Simulation summary

When Ga₂Te₂Se(010) (space group Imm2) is calculated with HSE06, with the vacuum from r2SCAN+rVV10, the ionisation energy by HSE06 is 5.82 eV and the electron affinity by HSE06 is 4.08 eV. When Ag2GeTe3 (space group Imm2) is calculated with r2SCAN+rVV10, the volume is 30.8 Å³ per atom. We ran r2SCAN on ZrCuGe2 (space group P4/nmm) and found that its energy of formation is -0.51 eV per atom. When GeS(010) (space group P2₁/c) is calculated with r2SCAN+rVV10, the semilocal ionisation energy is 5.30 eV and the semilocal electron affinity is 3.99 eV. Experiment gives GeS (Pnma) an electron affinity of 4.11 eV (photoemission ionisation energy minus band gap). Experiment gives GeS (orthorhombic (GeS-type, Pnma)) an ionisation energy of 5.7 eV (photoemission). We ran VASP (PBE) on AlGaIn₂As₄ with a dopant density of 2 × 10¹⁶ cm⁻³ over a thickness of 1.4 µm and found that its breakdown voltage is 22.0 V, its log10 of the tunnelling current at breakdown is 5.97 A/cm² and its field at which holes ionise 10⁴ times per cm is 0.250 MV/cm. We ran G0W0@r2SCAN on KScSeS (space group P3m1) and found that its theoretical band gap by G0W0 is 3.21 eV. We ran BEEF-vdW against the same mixture on Ni3Ga3Ge4 (space group Im-3m) (compare: mixture) and found that its energy in BEEF-vdW above the mixture of its competing phases is 80 meV per atom. We ran the study of a defect (r2SCAN+rVV10, against HSE06's band edges) on Hᵢ in Li₄CuCl₅ (space group I4/m) and found that its defect's formation energy in mid-gap, under the growth that favours it is 1.70 eV. When NiRuP (space group P6̄2m) is calculated with r2SCAN, the energy of formation is -0.50 eV per atom. We ran r2SCAN+rVV10 on CsCl-type RbCl and found that its energy of formation is -2.28 eV per atom. Experimentally, RbCl (Fm-3m) has a formation enthalpy of -430.5 kJ/mol (298 K, thermochemical table). We ran an independent-particle absorption spectrum (r2SCAN, shifted to G0W0's gap) on GaAlSiO₅ (space group P1̄) (gap: G0W0, wavelength: 589, thickness: 500) and found that its theoretical height of the onset of absorption above the band gap is 0.45 eV, its refractive index at 589 nm is 1.69 and its birefringence at 589 nm is 0.026. We ran r2SCAN on AlWReO8 (space group Cm) and found that its net moment is 0.00 μB per atom. When GaSe grown at 800 °C (anion share 0.75) with Be at a doping level of 10^17.6 cm⁻³ is calculated with VASP (PBEsol with hybrid band edges), the log10 of the holes per cm³ is 13.43 and the supersaturation is -0.00201 eV. When CaMgSiO₄ olivine is calculated with r2SCAN+U, at the ground state's structure, the estimated depth of Eu²⁺'s 5d level below the conduction band is 0.12 eV. We ran r2SCAN+rVV10 on chalcopyrite CuAlSe₂(110) (against: water) and found that its semilocal ionisation energy is 5.34 eV and its semilocal electron affinity is 3.67 eV. We ran HSE06 on ⅔ NC + ⅓ P on the C face of 3C-SiC(111) at +3% strain and found that its ionisation potential is 10.3 eV and its electron affinity is 8.27 eV.